Calculations on the (0 0 1) facet of Ti5NbRu6 (space group Immm) (film thickness 19.5 Å) with r2SCAN yield a surface energy of 2.66 J/m2.

With PBEsol, we obtain for ordered In0.2Al0.8As0.6Sb0.4 (space group Imm2) a lowest optical phonon at the zone centre (negative if imaginary) of 47.05 cm⁻¹.

With WC, we obtain for a Zr(Ca) center in CaFeCoC2 (space group I-4m2) (1 in every 5 substituted) a density of states within about 0.4 eV of the Fermi level of 0.434 states/eV per atom.

Calculations on MoRh4Pt4 (space group I4/mmm) with HSE06 yield a computed band gap of 0.00 eV.

With r2SCAN, we obtain for Sr2Rh4Sn3Bi (space group P-4m2) a lattice constant a of 4.615 Å and a lattice constant c of 10.65 Å.

With HSE06, we obtain for Ca2Zn4In3Ga (space group P-4m2) a density of states within about 0.4 eV of the Fermi level of 0.305 states/eV per atom.

With GAM, we obtain for GaTeSiAs (space group P3m1) an electron effective mass of 0.12 m_e.

Calculations on BaCuCrTeS2 (space group P21/m) with SevenNet-0 (machine-learned potential) yield a volume of 24.0 Å³/atom.

With BLYP, we obtain for a Nb(Ta) center (site 3 of 5) in Ta5Ti3C8 (space group R3m) (dopant: Nb, 20%) a density of states within about 0.4 eV of the Fermi level of 0.307 states/eV per atom.

Calculations on the (0 0 1) facet of ScGaO3 (space group C2/c) (film thickness 5.3 Å) with HSE06 yield a computed band gap of 4.63 eV.

With HISS+SOC, we obtain for the (1 0 0) facet of ordered InSe0.5S0.5 (space group Pmn21) (film thickness 10.1 Å) an electron affinity of 4.11 eV.

With r2SCAN, we obtain for Zr3CoRh2Cu3Si6 (space group F222) a formation energy of -0.72 eV/atom.

With HSE06, we obtain for a Mo(W) center in Zr2W2C3 (space group R-3m) (1 in every 8 substituted) a density of states within about 0.4 eV of the Fermi level of 0.247 states/eV per atom.

Calculations on the (1 0 0) facet of Cd3S2Te (space group Imm2) (film thickness 4.3 Å) with HSE06 yield a mean distance to the nearest neighbour of 2.514 Å, a distance between the film's outermost nuclei of 3.346 Å and a shortest distance between two atoms of 2.462 Å.

With vdW-DF2, we obtain for Sc6AsS5 (space group C2/m) a density of states within about 0.4 eV of the Fermi level of 0.545 states/eV per atom.

Experiment gives undoped InSe (P-6m2) a band gap of 1.31 eV (4 K, near-band-edge photoluminescence peak). Calculations on a Fe(Se) center (site 1 of 2) in epsilon-InSe (dopant: Fe, 6.25%) with r2SCAN0 yield a computed widest gap near the Fermi level of 0.713 eV, a computed gap between filled and empty levels of 0.000 eV, a net spin moment of the cell of 4 μB and a largest spin moment on one atom of 3.456 μB.

Calculations on the (11-20) surface of SrYAu2Zn2 (space group P-3m1) (6.8 Å film) with PET-OMAD-S (machine-learned potential) yield a surface energy of 1.01 J/m2.

With PBEsol, we obtain for the (1 0 0) facet of CsCaBr3 (space group Cmcm) (film thickness 8.6 Å) an electron affinity of 2.30 eV.

When bulk YTaO4 (C2/c) is measured, the optical gap is 5.0 eV (single crystal, absorption edge from Tauc plots of polarized transmittance). Calculations on the (1 0 0) facet of YTaO4 (space group Pmn21) (film thickness 5.3 Å) with r2SCAN+rVV10 yield a computed smallest direct gap of 3.644 eV.

As measured, Ni2GeO4 (Fd-3m) has an ordered moment of 2.2 μB (cubic, for Ni, 4.2 K). With PBEsol, we obtain for Ni2GeO4 (space group Fd-3m) a largest spin moment on one atom of 1.562 μB.

Calculations on Br substituting for Ge (4-fold site) in Al6Ge5 (space group R-3c) (1 in 20) with SCAN (remark: doubtful: it includes the strain energy of another functional's geometry) yield a substitution energy of 1.22 eV.

With r2SCAN, we obtain for Ir2NiO6 (space group P42/mnm) a density of states within about 0.4 eV of the Fermi level of 0.502 states/eV per atom, a spin polarisation near the Fermi level of 23.56 % and a largest spin moment on one atom of 1.354 μB.

Calculations on IrGe (space group Pnma) with HSE06 yield a density of states within about 0.2 eV of the Fermi level of 0.413 states/eV per atom.

Calculations on a Se(Cl) center in CsClF2 (space group C2/m) (1 in every 8 substituted) with HSE06 yield a computed widest gap near the Fermi level of 2.100 eV, a computed gap between filled and empty levels of 1.750 eV, a net spin moment of the cell of 1 μB and a largest spin moment on one atom of 0.352 μB.